rVV10 run on Sn2Ge3SeTe4 (R3m, #160) finished: lowest zone-center optical phonon frequency (negative if imaginary) = 31.08 cm⁻¹
DFT (PBEsol) run on CaPt3B (P-6m2, #187) (remark: without LO-TO splitting) finished: highest Γ-point phonon frequency = 549 cm⁻¹
SCAN run on NiAs-type AlAs (P63/mmc) finished: cell volume per atom = 18.0 Å³ per atom [experiment: AlAs (F-43m): volume = 22.67 Å³/atom (diffraction)]
DFT (PBEsol) run on cubic SrSi2 finished: Hill-averaged Poisson ratio = 0.283, longitudinal sound velocity vl (polycrystalline) = 5.508 km/s, transverse elastic wave velocity in the polycrystal = 3.029 km/s, Debye temperature from elastic wave velocities = 354.4 K [experiment: Debye temperature = 380 K (polycrystal, from elastic constants, quoted from Hashimoto et al.)]
r²SCAN+D3(BJ)-ATM run on BeAg2GeO4 (I-4, #82) finished: electron band mass = 0.33 mₑ
r2SCAN meta-GGA run on Sr2SnO2Se2 (C2/m, #12) finished: ρ_calc = 5.329 g/cc, average nearest-neighbour interatomic distance = 2.343 Å, lattice parameter along the a axis = 12.19 Å, b lattice parameter = 3.949 Å, unit cell dimension c = 7.312 Å, interaxial angle β in the conventional cell = 121.1 °
HSE06 hybrid DFT run on Eu2Cu2In (Immm, #71) finished: cell volume per atom = 25.1 Å³ per atom
DFT-LDA run on Pt5S3Se5Te2 (P3m1), -1% biaxial strain in the (0001) plane finished: density of states within about 0.4 eV of the Fermi energy = 0.294 states/eV per atom
MACE-MPA-0 (machine-learned potential) run on Ag2CdGeS4 (I-4, #82), +1.5% biaxial strain in the (001) plane finished: cell volume per atom = 24.0 Å³ per atom
DFT (PBEsol) run on LuIn6GaN8 (P3m1, #156) finished: lowest zone-center optical phonon frequency (negative if imaginary) = 34.28 cm⁻¹, direction-averaged lattice contribution to the thermal conductivity at room temperature = 40.90 W/m·K, lattice thermal conductivity perpendicular to the c axis at room temperature = 49.09 W/m·K, c-axis phonon thermal conductivity κph at room temperature = 24.53 W/m·K, direction-averaged lattice contribution to the thermal conductivity at room temperature with every element isotopically pure = 41.35 W/m·K
r2SCAN meta-GGA run on BaCaIrAgN (Imma), -0.5% biaxial strain in the (001) plane (remark: without LO-TO splitting) finished: highest Γ-point phonon frequency = 874 cm⁻¹
PET-MAD-S 1.6 (machine-learned potential) run on MgHf2Ti (P4/mmm, #123) finished: lowest zone-center optical phonon frequency (negative if imaginary) = 82.48 cm⁻¹
DFT (PBEsol) run on Cu3Sn (I4/mmm) finished: ab-plane ρ × λ = 8.931 10⁻¹⁶ Ω m²
HSE06 hybrid DFT run on HgBe3Se4 (P-43m, #215) finished: cell volume per atom = 19.9 Å³ per atom
PET-OMat-S (machine-learned potential) run on MoTi2Al (Fm-3m, #225) finished: lowest zone-center optical phonon frequency (negative if imaginary) = 166.6 cm⁻¹
r2SCAN meta-GGA run on InAl5AsSb5 (P3m1, #156), +3% biaxial strain in the (11-20) plane finished: lowest zone-center optical phonon frequency (negative if imaginary) = 32.51 cm⁻¹
rev-vdW-DF2 run on Nb2As (I4/mmm) (remark: doubtful: it includes the strain energy of another functional's geometry) finished: formation enthalpy = -0.40 eV atom⁻¹
TASK run on CsRb3H4Po4 (Imm2, #44) finished: density of states within about 0.4 eV of the Fermi energy = 0.433 states/eV per atom
DFT (PBEsol) run on LaTa2Ir2 (I4/mmm) finished: computed Eg = 0.00 eV
r2SCAN meta-GGA run on Ti2VMoN2 (Imm2, #44) finished: density of states within about 0.2 eV of the Fermi energy = 0.655 states/eV per atom, directionally averaged bare plasma frequency = 2.968 eV, direction-averaged ρλ = 15.27 10⁻¹⁶ Ω m²
r²SCAN+D3(BJ) run on MgCaZn3O5 (Imm2, #44) finished: orientationally averaged electronic relative permittivity εr,∞ = 3.723, direction-averaged n(0) = 1.929
HSE12s run on MgCu2Te2 (R-3m, #166) finished: computed Eg = 1.57 eV
DFT (PBEsol) run on rhombohedral NaN3 finished: formation enthalpy = -0.18 eV atom⁻¹ [experiment: formation enthalpy = 22 kJ/mol (298 K)]
HSE06 hybrid DFT run on V2Fe (Fddd, #70) finished: cell volume per atom = 12.0 Å³ per atom
DFT-LDA run on Ca3YLu2Co6 (Cmmm, #65) (remark: doubtful: it includes the strain energy of another functional's geometry) finished: formation enthalpy = 0.11 eV atom⁻¹
r2SCAN meta-GGA run on CaGeTe2 (Pm) finished: directionally averaged hole effective mass (harmonic mean) = 0.480 mₑ
MS-B86bl run on YRhInAl4 (P4/mmm, #123) finished: density of states within about 0.2 eV of the Fermi energy = 0.257 states/eV per atom
DFT-LDA run on Zn5S3Te2 (C2, #5), +3% uniaxial strain along [010], other dimensions held finished: E_strain = 5.865 meV per atom, stress along the uniaxial loading direction (positive for tension) = 2.836 GPa
HSE06 hybrid DFT run on VCu2 (Immm, #71) finished: transverse elastic wave velocity in the polycrystal = 2.446 km/s, Debye temperature from elastic wave velocities = 357.5 K
PET-OMat-S (machine-learned potential) run on CaLaCeZn (I4/mmm, #139) finished: bulk elastic modulus = 28 GPa
rVV10 run on PtNO2F6 (Cmmm, #65) finished: density of states within about 0.2 eV of the Fermi energy = 0.675 states/eV per atom, near-EF spin polarization = -78.70 %, largest on-site spin moment = 0.406 μB
HISS run on Ba2TaSnO6 (P4/mmm, #123), +0.75% uniaxial strain along [110] finished: cell volume per atom = 14.1 Å³ per atom